First-principles data

According to EAM (force field), trigonal AlCuPt [P3m1, No. 156] (remark: doubtful: it relaxed to a cell whose proportions differ from the given one's by over 8%) has a lowest optical phonon at the zone centre (negative if imaginary) of 79.59 cm⁻¹.

According to rev-vdW-DF2, trigonal SnPb<sub>2</sub>ZnO<sub>5</sub> [P3m1, No. 156] (biaxially strained by -0.8% in the (0001) plane) has an energy relative to the unstrained cell of 1.550 meV/atom and a mean in-plane stress, positive in tension of -1.830 GPa.

According to optB88-vdW, trigonal In<sub>2</sub>CO [P3m1, No. 156] has a volume of 17.4 Å³ per atom.

According to GGA-PBE, orthorhombic NbVO<sub>4</sub> [Cmmm, No. 65] has a lattice constant a of 6.624 Å, a lattice constant b of 6.733 Å, a lattice constant c of 3.000 Å, a density of 5.160 g/cm³ and a mean distance to the nearest neighbour of 2.000 Å.

At the vdW-DF-C09 level, tetragonal NbTaK<sub>2</sub>O<sub>6</sub> [P4mm, No. 99] (biaxially strained by +2% in the (001) plane) (remark: doubtful) shows a volume of 13.1 Å³ per atom.

At the r2SCAN+D3(BJ) level, Sc<sub>2</sub>ZnO<sub>4</sub> spinel (biaxially strained by +1% in the (001) plane) shows an energy relative to the unstrained cell of 1.799 meV/atom and a mean in-plane stress, positive in tension of 2.432 GPa.

Experiment gives unstrained Si3N4 (β, P63/m) a density of 3200 kg/m³, or 3.2 g/cm³. At the GGA-PBEsol level, willemite-II Si<sub>3</sub>N<sub>4</sub> [I-43d, No. 220] (-0.75% axial strain in the [111] direction) shows a lattice constant a of 6.446 Å, a density of 3.479 g/cm³, a mean distance to the nearest neighbour of 1.743 Å, a shortest distance from N to its first shell of neighbours of 1.742 Å, a longest distance from N to its first shell of neighbours of 1.748 Å and a mean transverse strain of 0.141 %.

At the GFN1-xTB (tight binding) level, hexagonal TiNbS<sub>4</sub> [P-6m2, No. 187] (remark: without LO-TO splitting) shows a highest zone-center phonon frequency of 344 cm⁻¹.

According to GGA-PBEsol, NiAg3 [P4/mmm] (-0.5% uniaxial strain along [110]) has a mean transverse strain of 0.212 %.

According to PET-OMAD-S (machine-learned potential), tetragonal HfSiS [P4/nmm, No. 129] (remark: doubtful: it includes the strain energy of another functional's geometry) has a formation energy of -1.27 eV per atom.

According to r2SCAN+rVV10, a sheet of BAs has an electron affinity of 4.13 eV.

At the GGA-PBEsol level, cubic InNiLi<sub>2</sub> [F-43m, No. 216] shows a density of 5.424 g/cm³, a mean distance to the nearest neighbour of 2.651 Å, a lattice constant a of 6.122 Å and a mean distance from the Ni site to its 8 nearest neighbours of 2.651 Å.

According to EAM (force field), TiMo [Pm-3m] has an elastic Debye temperature of 448.1 K.

According to rev-vdW-DF2, monoclinic Mo<sub>2</sub>W [C2/m, No. 12] has a computed band gap of 0.00 eV.

According to SCAN, CsCl-type LiAu [Pm-3m] has a density of states within about 0.2 eV of the Fermi level of 0.222 states/eV per atom and a mean Fermi velocity of 9.205 10⁵ m/s.

At the GGA-PBE level, PbBi2RuO6 [R32] (at 6 GPa) shows a largest spin moment on one atom of 1.342 μB.

In experiments on InGaO3 (P63/mmc), the volume is 11.42 Å³/atom (diffraction). At the SevenNet-0+D3(BJ) (machine-learned potential) level, monoclinic InGaO<sub>3</sub> [Cm, No. 8] shows a volume of 12.3 Å³ per atom.

At the GGA-PBE level, orthorhombic CoMnB<sub>2</sub> [Pmn2<sub>1</sub>, No. 31] (+1.6% axial strain in the [100] direction) shows a longest distance from Mn to its first shell of neighbours of 2.206 Å and a mean transverse strain of -0.519 %.

At the SevenNet-l3i5 (machine-learned potential) level, hexagonal CoRh [P-6m2, No. 187] (biaxially strained by +2.4% in the (10-10) plane) shows a lowest optical phonon at the zone centre (negative if imaginary) of 113.2 cm⁻¹.

According to GGA-PBE, Hf4Ni3As8 [P-4m2] has a largest spin moment on one atom of 0.000 μB.

At the r²SCAN level, L12 MnPd3 [Pm-3m] shows a density of 10.46 g/cm³, a mean distance to the nearest neighbour of 2.759 Å, a lattice constant a of 3.902 Å and a mean distance from the Pd site to its 12 nearest neighbours of 2.759 Å.

According to r²SCAN, rhombohedral Ta<sub>2</sub>LiKO<sub>6</sub> [R3m, No. 160] has a formation energy of -2.46 eV per atom.

As measured, Fe (Im-3m) has a bulk modulus of 168 GPa. At the LDA level, Fe [Im-3m] shows a bulk modulus of 248 GPa.

According to r²SCAN, cubic In<sub>4</sub>Se<sub>3</sub>S [Pm-3m, No. 221] (+3% axial strain in the [111] direction) (remark: doubtful) has an energy relative to the unstrained cell of 2.440 meV/atom.